First-principles data

DFT (PBEsol) gives Mn3Pt2PdNi6 in Pmm2 a density of 11.62 g/cm^3, an average nearest-neighbor distance of 2.532 Å, an a-axis length of 3.625 Å, a lattice parameter b of 3.666 Å, a lattice parameter c of 10.90 Å and an average nearest-neighbor distance at the 12-coordinate Mn site of 2.576 Å.

When NbF5 (C2/m) at ambient pressure is measured, the volume is 14.72 Å³/atom (diffraction). vdW-DF predicts that niobium pentafluoride in P4/n (at p = 4.5 GPa) has a V/N of 12.7 A^3/atom.

r2SCAN meta-GGA predicts that Mg2HfGeO6 in R3 (+2.4% uniaxial strain along [0001]) has a V/N of 10.6 A^3/atom.

evGW@r²SCAN gives RbLiCrO4 in P63 a calculated band gap of 7.43 eV.

r2SCAN meta-GGA predicts that PtBa4 in Pm-3m has a V/N of 51.8 A^3/atom.

r2SCAN meta-GGA gives GaAlCu2O4 in R-3m an electron band mass of 0.57 m_0.

mBEEF predicts that PbCu2Hf2SiAs2 in P-4m2 has an average DOS within approximately ±0.2 eV of the Fermi level of 0.117 states/eV per atom.

DFT (PBEsol) gives NiRuMoW in Pmm2 a polycrystalline transverse sound velocity of 2.876 km s⁻¹ and a Debye temperature ΘD from the average sound velocity of 401.2 K.

PET-OMat-S (machine-learned potential) gives GaAl2CuMo2 in I4/mmm (remark: without LO-TO splitting) a highest Γ-point phonon frequency of 356 cm⁻¹.

HSE06 hybrid DFT predicts that Ba4NiAsO8 in Cmmm (on the lattice of Ba4NiSbO8) has a net magnetic moment μ of 0.07 Bohr magnetons per atom.

HSE06 hybrid DFT predicts that beta-cristobalite SiO2 in I-42d (+1.2% biaxial strain in the (100) plane) (remark: doubtful: two programs disagree under PBEsol) has a directional harmonic mean hole mass ⟨1/mh*⟩⁻¹ of 2.266 m_0.

B3PW91 predicts that Ga3AlPAs3 in P3m1 (+1% biaxial strain in the (10-10) plane) has a calculated band gap of 1.98 eV.

DFT (PBEsol) gives PbMg2SeTe2 in Cm a V/N of 34.1 A^3/atom.

r2SCAN meta-GGA predicts that MnAl6 in Cmcm (+3.6% shear strain between [001] and [100]) has an average DOS within approximately ±0.4 eV of the Fermi level of 0.317 states/eV per atom, a total energy per atom referenced to zero strain of 3.919 meV/atom and a shearing stress (τ) of 2.316 GPa.

rSCAN gives Zr6Hf2ON in Fm-3m (+1% axial strain in the [110] direction) a calculated band gap of 0.00 eV.

TM predicts that Cu3Ag2Co2 in R3m has a net magnetic moment μ of 0.50 Bohr magnetons per atom.

r²SCAN+rVV10 predicts that Al4RhCoIr in Amm2 (-2% (001) biaxial strain) has a V/N of 13.6 A^3/atom.

AM05 predicts that LiCaAs in P-6m2 (remark: doubtful: the gap is so narrow that the bands may be inverted) has a directional harmonic mean hole mass ⟨1/mh*⟩⁻¹ of 0.722 m_0.

AM05 gives NiRh4Si2 in R-3m (remark: doubtful: it includes the strain energy of another functional's geometry) a heat of formation of -0.63 eV per atom.

Measurements on ZnS (sphalerite, F-43m) find a band gap of 3.6 eV (at Γ). HLE17 predicts that zinc sulphide in P3m1 has a calculated smallest direct gap of 3.331 eV.

DFT (PBEsol) gives K2InH5 in P4/mmm a V/N of 17.0 A^3/atom.

HSE06 hybrid DFT predicts that Hf2RuAl3 in P63/mmc (+2.4% uniaxial strain along [11-20]) has a calculated band gap of 0.00 eV.

When unstrained TiS3 (P21/m) is measured, the band gap is 0.9 eV (77 K, photocurrent spectroscopy) and the hole mass is 0.95 m_e (along b, nano-ARPES). HSE06+D3 predicts that titanium trisulfide in P2_1/m (+1.5% [010]/[001] shear strain) has a calculated smallest direct gap of 1.078 eV, a directional harmonic mean hole mass ⟨1/mh*⟩⁻¹ of 0.636 m_0, a total energy per atom referenced to zero strain of 0.147 meV/atom and a shearing stress (τ) of 0.184 GPa.

r2SCAN meta-GGA gives SnZn2Se4 in I-4 an electron band mass of 0.15 m_0.